Calculated properties

Crystal; Space group; System; Theory; Average volume per atom [Å³ per atom]; experiment
trigonal ScLuTi₂O₆; P3̄m1; +0.8% biaxial strain in the (10-10) plane; DFT (PBE); 12.2; -
monoclinic NiZnS₂; C2/m; -; PET-OMat-S (machine-learned potential); 16.7; -
monoclinic ordered NiGe₀.₂₅Si₀.₇₅; Pm; -; DFT (PBEsol); 12.2; -
GaS; R3m; -; PBEsol+D3(BJ); 20.5; GaS (P63/mmc): volume 21.57 Å³/atom (diffraction)